First-principles data

We ran r2SCAN meta-GGA on Ag2CdSnS4 (Pm) (uniaxial strain ε = +1.5% along [100]) and found that its V/N is 25 Å3/atom.
We ran r2SCAN meta-GGA on SrYInSnO6 (R3) and found that its V/N is 14 Å3/atom.
When Sc2Ga3N5 (Imm2) is calculated with r2SCAN+SOC, the V/N is 13 Å3/atom.
When VZn3 (Pm-3m) is measured, the volume is 14.24 Å³/atom (diffraction). When VZn3 (Fm-3m) is calculated with r2SCAN meta-GGA, the V/N is 14 Å3/atom.
We ran mBEEF on Nb2CSb MAX phase and found that its V/N is 15 Å3/atom.
When Nb2VAl3 (C2/m) is calculated with SCAN+rVV10, the V/N is 16 Å3/atom.
We ran r2SCAN+rVV10 on ZrTi2N3 (P4/mmm) and found that its V/N is 10 Å3/atom.
We ran GGA-PBEsol on HfTiN2 (R-3m) (remark: doubtful: it relaxed to a cell whose proportions differ from the given one's by over 8%) and found that its V/N is 10 Å3/atom.
When MgZnTe2 (R3m) is calculated with PET-OMat-S (machine-learned potential), the V/N is 32 Å3/atom.
We ran SOGGA11 on LaSi3Ge2 (Imm2) and found that its V/N is 20 Å3/atom.
We ran GGA-PBEsol on BaSrNi2Si2 (P4mm) and found that its V/N is 24 Å3/atom.
We ran r2SCAN-L on LiAlC2O6 (R-3) and found that its V/N is 9 Å3/atom.
In the lab, RuO2 (P42/mnm) shows a volume of 10.46 Å³/atom (diffraction). When RuO2 (Pa-3) is calculated with OFR2, the V/N is 9 Å3/atom.
We ran MS-B86bl on TaGe (Cmcm) and found that its V/N is 17 Å3/atom.
Experiment gives TaC (Fm-3m) a volume of 11.04 Å³/atom (diffraction). When B1 TaC is calculated with DFT-LDA, the V/N is 11 Å3/atom.
We ran r2SCAN meta-GGA on K2HfRuO6 (Fm-3m) and found that its V/N is 13 Å3/atom.